DFT results

Experimentally, PbS (Fm-3m) at ambient pressure has a band gap of 0.41 eV (powder, diffuse reflectance). Calculations on orthorhombic lead sulfide (Cmcm) (under 2 GPa) with HSE06 yield a computed electronic band gap of 1.50 eV.